Calculated properties

formula	symmetry	case	method	calculated E_g (direct) [eV]	measured
stannite copper cadmium germanium selenide	I-42m, No. 121	uniaxial strain ε = -0.8% along [100]	r2SCAN+D3(BJ)-ATM	0.186	unstrained Cu2CdGeSe4 (α, stannite type, I-42m): band gap 1.29 eV
Ga4PAs3	Pmm2	-	HSE06 hybrid DFT	1.644	Ga4PAs3 (alloy, F-43m): band gap 1.72 eV (film, photoluminescence)
rhombohedral BaAl2TiO6	R-3, No. 148	-	TPSS	3.443	-
orthorhombic In2Ga4PAs5	Pmm2, No. 25	uniaxial strain ε = -2.4% along [001]	GLLB-SC	0.718	-
trigonal Ge2As2Te5	P-3m1, No. 164	uniaxial strain ε = -0.75% along [11-20]	r2SCAN+rVV10	0.395	-
monoclinic ordered Mg0.25Cd0.25Hg0.25Zn0.25Se	Pm, No. 6	-	optB88-vdW	0.505	-
PbCd2ZnSe4	Pm	-2.4% biaxial strain in the (001) plane	DFT-LDA	1.137	-
K2LiSb	R3m	-	WC	0.636	-
cubic beryllium telluride	F-43m, No. 216	strained +0.75% in shear between [110] and [001]	PBEsol+SOC	3.200	unstrained BeTe (zinc blende, F-43m): smallest direct gap 4.1 eV (300 K, optical reflection)
orthorhombic ordered Mg0.5Hg0.5ThN2	Pmm2, No. 25	-	revM11	4.990	-
rhombohedral ordered In0.5Al0.5P0.75As0.25	R3m, No. 160	same cell size and shape as In2Ga2P3As	HSE06 hybrid DFT	1.650	-
chalcopyrite copper gallium telluride	-	-	DD-PBE0	0.855	band gap 1.23 eV (chalcopyrite)